At the PBEsol with the coupling to phonons level, Ca4Al4Si4H3 (space group P3m1) shows a γ of 5.04 mJ/(mol K²).
In experiments on Nb5Ga13 (Cmmm), the volume is 15.99 Å³/atom (diffraction). According to DFT-r2SCAN, Nb₅Ga₁₃ (space group Cmmm) has a V/N of 16 Å³ per atom.
According to a learned potential, Reuss's bound at 300 K, on a structure that the potential relaxed and DFT didn't, YTiGe (space group P4/nmm) has a K_R (300 K, MLIP) of 93.2 GPa.
According to DFT-PBEsol, Na₃BO₃ (space group Cmc2₁) has a high-frequency dielectric constant of 2.51, a lowest optical phonon frequency at Γ of 91 cm^-1, a highest zone-centre vibrational frequency including the LO shift of 1316 cm^-1 and a polar coupling factor 1/ε(∞) − 1/ε(0) of 0.274.
According to r²SCAN+rVV10, NaCdIn2 (space group R-3m) has a width of the hyperbolic energy window of 0.00 eV, a C*_ab of 0.00, a lightness index L* of 94, a CIE a* of 0.00, a CIE b* of 0.00 and a minimum plasma energy over polarizations of 6.62 eV.
According to DFT-r2SCAN, Sc₂Co₂In (space group P4/mbm) has a current spin polarization (I_maj − I_min)/(I_maj + I_min) of 20 %, a lowest plasma frequency ω_p along any direction of 2.67 eV, a maximum directional plasma frequency ω_p,max of 3.62 eV, an electron mean free path–resistivity product λρ_0 of 17.2 10⁻¹⁶ Ω m², a resistivity × electron MFP, best axis of 14.6 10⁻¹⁶ Ω m² and a highest ρλ among the transport axes of 18.9 10⁻¹⁶ Ω m².
At the vdW-DF-cx level, TaW₂Te₆ (space group Cm) shows a crystal density of 9.71 g/cm^3 and a density of states at the Fermi energy of 0.46 per eV per atom.
According to DFT-HSE06, LuAuO₂ (space group R-3m) has a calculated E_g of 3.5 eV.
According to r²SCAN+rVV10, Al₄Si₄C₇ (space group R-3m) has an E_f of -0.2 eV per atom.
According to DFT-PBEsol, AgCuO₂ (space group C2/m) has a total magnetic moment per atom of 0.0 μB per atom.
According to r²SCAN+rVV10, Li₂TiS₃ (space group Imm2) has an E_f of -1.5 eV per atom.
At the DFT-r2SCAN level, LuMgIn (space group P-62m) shows a ρ_ph(300 K) along the best-conducting direction (r2SCAN) of 15.72 uOhm cm, a ρ_max/ρ_min over crystal directions in r2SCAN of 1.91, a ρ_ph(77 K) from Ziman's formula with r2SCAN of 4.55 uOhm cm, a temperature coefficient of the phonon-limited resistivity at 300 K in r2SCAN of 0.349 % per K, a Drude relaxation time at 300 K (r2SCAN) of 40.8 fs and a ħω_p (r²SCAN) of 2.28 eV.
At the DFT-r2SCAN level, RbReO₄ (space group I4₁/amd) shows a high-frequency dielectric constant of 2.29, a lowest optical phonon frequency at Γ of 21 cm^-1 and a highest zone-centre vibrational frequency including the LO shift of 1006 cm^-1.
According to PBEsol, for the best-conducting or the mean polarisation, Li₂Hg₃ (space group P4/mbm) (wavelength: 300, thickness: 10) has a lowest plasmon energy (best-conducting or mean polarization) of 6.89 eV.
At the Boltzmann equation in PET-MAD, on a structure that the potential relaxed and DFT didn't level, Sr3GeO (space group Pnma) (temperature: 300) shows an off-diagonal fraction κ_OD/κ_L at 300 K (phonon Boltzmann transport, MLFF) of 13 %, a four-phonon scattering fraction for heat-carrying phonons at 300 K (BTE, MLIP) of 10 % and a MLIP-BTE mean free path Λ_50 at 50% thermal conductivity accumulation at 300 K of 9.9 nm.
At the DFT-r2SCAN level, BaRh2P2 (space group I4/mmm) shows a crystal density of 6.79 g/cm^3, a formation energy ΔE_cp relative to the most competing phases of -95 meV/atom, an atomisation energy per atom of 5.03 eV per atom and a density of states at the Fermi energy of 0.66 per eV per atom.